Simulation summary

HISS+SOC gives the (010) surface of ZrO2 (space group C2/m) (11.8 Å film) a calculated smallest direct gap of 6.236 eV. Experiment gives bulk ZrO2 (monoclinic, P21/c) a smallest direct gap of 5.3 eV (electron energy loss spectroscopy).

r²SCAN+rVV10 predicts that the (001) surface plane of Tl2CO3 (thallium(I) carbonate) (space group C2/m) (6.4 Å thick film) has a calculated smallest direct gap of 3.416 eV.

hybrid DFT (HSE06) gives the Cs2KRhCl6 (110) surface (space group Fm-3m) (7.4 Å thick film) a calculated smallest direct gap of 3.420 eV.

hybrid DFT (HSE06) predicts that the (11-20) surface plane of IrF3 (iridium trifluoride) (space group R-3c) (9.9 Å thick film) has a calculated smallest direct gap of 2.182 eV.

DFT-LDA predicts that the SrMg2As2 (10-11) surface (space group P-3m1) (16.9 Å thick film) has a calculated smallest direct gap of 1.350 eV.

hybrid DFT (HSE06) gives the Ca4MgTe5 (11-20) surface (space group R-3m) (4.4 Å thick film) a calculated smallest direct gap of 2.862 eV.

HISS predicts that CdHg2S3 (space group Imm2) has a calculated smallest direct gap of 1.330 eV.

hybrid DFT (HSE06) predicts that the Cs4HgP2 (11-20) surface (space group R-3m) (12.2 Å thick film) has a calculated smallest direct gap of 1.001 eV.

GLLB-SC gives AlTe (aluminum monotelluride) (space group C2/m) a calculated smallest direct gap of 2.783 eV.

HISS predicts that the BaRuIrGe2 (100) surface (space group I-4m2) (8.5 Å thick film) has a calculated smallest direct gap of 0.431 eV.

hybrid DFT (HSE06) gives YScInN3 (space group P4/nmm) a calculated smallest direct gap of 1.650 eV.

hybrid DFT (HSE06) gives the Cd2OS (110) surface (space group Cmc21) (3.5 Å thick film) a calculated smallest direct gap of 2.997 eV.

DFT (r2SCAN) predicts that the GeSi3 (110) surface (space group I-42d) (H-passivated thin film, t = 11.6 Å) has a calculated smallest direct gap of 1.182 eV.

HISS+SOC gives the Cs2SnCl3Br (100) surface (space group I4mm) (8.2 Å thick film) a calculated smallest direct gap of 3.057 eV.

DFT (r2SCAN) gives MgBe2P2 (space group P-3m1) a calculated smallest direct gap of 3.120 eV.

hybrid DFT (HSE06) predicts that the (110) surface plane of CdF2 (cadmium(II) fluoride) (space group P42/mnm) (14.5 Å thick film) has a calculated smallest direct gap of 4.474 eV. When bulk CdF2 (Fm-3m) is measured, the smallest direct gap is 8.4 eV.

hybrid DFT (HSE06) gives the (110) surface of Cs5HF4 (space group I4/m) (20.1 Å film) a calculated smallest direct gap of 3.684 eV.

HSE06+D3 gives KSnFBr2 (space group P21/m) a calculated smallest direct gap of 3.849 eV.

hybrid DFT (HSE06) predicts that the (100) surface of AgZn2BO4 (space group I-42m) (4.7 Å film) has a calculated smallest direct gap of 2.557 eV.

hybrid DFT (HSE06) gives the Ba5Bi2O2 (001) surface (space group C2/m) (15.5 Å thick film) a calculated smallest direct gap of 1.348 eV.

HSEsol predicts that Sc2S3 (scandium sesquisulfide) (space group Fddd) has a calculated smallest direct gap of 1.955 eV. When it is measured, the band gap is 2.8 eV.

DFT (r2SCAN) gives the Hg5Se3Te2 (100) surface (space group Imm2) (8.9 Å thick film) (remark: doubtful: the cells may differ in a second way, such as a distortion that only some of them made, so their differences needn't come from the stated change) a calculated smallest direct gap of 0.912 eV.

DFT (r2SCAN) predicts that the (11-20) surface of InGa2BAs4 (space group R3m) (3.9 Å film) has a calculated smallest direct gap of 1.917 eV.

WC gives the (111) surface plane of K2Po (potassium polonide) (space group Fm-3m) (4.8 Å thick film) a calculated smallest direct gap of 1.868 eV.

HISS gives the LiGaSi2O6 (001) surface (space group C2/c) (5.0 Å thick film) a calculated smallest direct gap of 4.600 eV.

hybrid DFT (HSE06) gives the Cd2ZnSSe2 (11-20) surface (space group P3m1) (8.3 Å thick film) a calculated smallest direct gap of 2.549 eV.

DFT-LDA gives ZrW2O8 (zirconium tungstate) (space group P-3m1) a calculated smallest direct gap of 3.331 eV. In the lab, ZrW2O8 (P213) shows a band gap of 4.0 eV.

DFT (r2SCAN) predicts that the Cd2HgO3 (11-20) surface (space group R-3m) (5.1 Å thick film) has a calculated smallest direct gap of 0.940 eV.

GW (G0W0 from r²SCAN) predicts that Cu2SiSSe2 (space group Cmc21) has a calculated smallest direct gap of 1.790 eV.

GW (G0W0 from PBEsol) predicts that full-Heusler Ba2AuSb has a calculated smallest direct gap of 1.328 eV.

HISS gives a sheet of Mo2SSe3 (space group Pmc21) (thickness 1 layer) a calculated smallest direct gap of 2.115 eV.

HISS+SOC predicts that a sheet of ScTaO4 (space group P2/m) (1 layer) has a calculated smallest direct gap of 5.961 eV.